{"formula": "Ru2PdNiSiGe3", "sg": "P1, triclinic", "case": "P1 ordered phase, 17% dissimilar pairs", "xc": "GGA-PBEsol", "volume [Å³/atom]": 14.2}
{"formula": "Pb2Si5C4Ge3", "sg": "R3m, rhombohedral", "case": "under 1 GPa", "xc": "GGA-PBEsol", "volume [Å³/atom]": 16.4}
{"formula": "AlGa4NP4", "sg": "R3m, rhombohedral", "case": "biaxial ε∥ = -4.5%, (0001) plane", "xc": "GGA-PBEsol", "volume [Å³/atom]": 16.9}
{"formula": "CuNi2In", "sg": "I-4m2", "xc": "GGA-PBEsol", "volume [Å³/atom]": 12.8}
{"formula": "RuAuF6", "sg": "R-3, rhombohedral", "xc": "LDA", "volume [Å³/atom]": 12.3}
{"formula": "CoNiCu4Al4", "sg": "Cm, monoclinic", "xc": "GGA-PBEsol", "volume [Å³/atom]": 12.9}
{"formula": "Ti5Al11", "sg": "P4mm", "case": "+3.6% uniaxial strain along [110]", "xc": "BEEF-vdW", "volume [Å³/atom]": 16.2}
{"formula": "Pr2Zr2O5S2", "sg": "I4/mmm, tetragonal", "xc": "MACE-MPA-0 (machine-learned potential)", "volume [Å³/atom]": 18.2}
{"formula": "Pb7STe6", "sg": "C2/m", "xc": "PET-OMAD-S (machine-learned potential)", "volume [Å³/atom]": 32.3}
{"formula": "LaW2Si2C", "sg": "P4/mmm, tetragonal", "xc": "r²SCAN", "volume [Å³/atom]": 16.4}
{"formula": "Ag2Zn5Al", "sg": "Pbam, orthorhombic", "xc": "GGA-PBEsol", "volume [Å³/atom]": 15.0}
{"formula": "ScCuPb", "sg": "P-62m, hexagonal", "case": "biaxial ε∥ = -1.6%, (10-10) plane", "xc": "PET-MAD-S 1.6 (machine-learned potential)", "volume [Å³/atom]": 19.6}
{"formula": "ordered Sn0.5Si0.5As", "sg": "I-42d, tetragonal", "xc": "MS1", "volume [Å³/atom]": 24.0}
{"formula": "Sr3SiO", "sg": "Imma, orthorhombic", "case": "biaxial ε∥ = -0.5%, (100) plane", "xc": "GGA-PBEsol", "volume [Å³/atom]": 24.6, "experiment": "unstrained Sr3SiO (Pnma): volume = 25.54 Å³/atom (diffraction)"}
{"formula": "BaMgAg2V2O8", "sg": "P-3, trigonal", "case": "ε_[0001] = -0.8%, uniaxial", "xc": "r²SCAN", "volume [Å³/atom]": 13.5}
{"formula": "AgAlSe2", "sg": "P3m1", "xc": "HSE06", "volume [Å³/atom]": 21.4, "experiment": "AgAlSe2 (I-42d): volume = 23.83 Å³/atom (diffraction)"}
{"formula": "C8H6N2O2S4", "sg": "P-1, triclinic", "case": "under 1.5 GPa", "xc": "r2SCAN+D3(BJ)", "volume [Å³/atom]": 11.2, "experiment": "C8H6N2O2S4 (P-1) at ambient pressure: volume = 12.81 Å³/atom (298 K, diffraction)"}
{"formula": "Ru9Mo", "sg": "P-6m2, hexagonal", "xc": "SevenNet-0 (machine-learned potential)", "volume [Å³/atom]": 14.2}
{"formula": "Ba2PtNiSb2", "sg": "P-6m2", "xc": "MACE-MPA-0 (machine-learned potential)", "volume [Å³/atom]": 29.4}
{"formula": "La4PdO8", "sg": "Cmmm, orthorhombic", "xc": "r²SCAN", "volume [Å³/atom]": 14.3}
{"formula": "Ag2CdSnS2Se2", "sg": "P1", "xc": "GGA-PBEsol", "volume [Å³/atom]": 25.3}
{"formula": "Hf2Mn6B", "sg": "Fm-3m", "xc": "r²SCAN", "volume [Å³/atom]": 13.8}
{"formula": "Sc4ZrFe5", "sg": "P4/mmm", "case": "at 6 GPa", "xc": "r2SCAN+rVV10", "remark": "doubtful", "volume [Å³/atom]": 15.8}
{"formula": "orthorhombic AgCNS", "xc": "GGA-PBEsol", "volume [Å³/atom]": 19.6, "experiment": "volume = 20.16 Å³/atom (diffraction)"}
{"formula": "Ag7Pt", "sg": "C2/m", "xc": "HSE06", "volume [Å³/atom]": 17.3}
{"formula": "RbAlP", "sg": "C2/m, monoclinic", "case": "ε_[010] = -1.6%, uniaxial", "xc": "PET-OMAD-S (machine-learned potential)", "volume [Å³/atom]": 24.9}
{"formula": "FePd4Mn4", "sg": "C2/m", "xc": "PET-OMat-S (machine-learned potential)", "remark": "not the ground state", "volume [Å³/atom]": 14.7}
{"formula": "ordered InP0.25As0.75", "sg": "Amm2, orthorhombic", "xc": "PET-OMAD-S (machine-learned potential)", "volume [Å³/atom]": 27.5}
{"formula": "chalcopyrite AgInSe2", "sg": "I-42d, tetragonal", "case": "ε_[001] = +2.4%, uniaxial", "xc": "HSE06", "volume [Å³/atom]": 28.4, "experiment": "unstrained AgInSe2 (I-42d): volume = 27.00 Å³/atom (diffraction)"}
{"formula": "CrSi2", "sg": "Fddd, orthorhombic", "xc": "SevenNet-0 (machine-learned potential)", "volume [Å³/atom]": 11.9, "experiment": "CrSi2 (P6422): volume = 12.02 Å³/atom (diffraction)"}
{"formula": "BeCd3S2Se2", "sg": "R3m, rhombohedral", "xc": "HSE06", "volume [Å³/atom]": 24.2}
{"formula": "GaBi4Se7", "sg": "P-3m1", "xc": "GFN1-xTB (tight binding)", "volume [Å³/atom]": 24.9}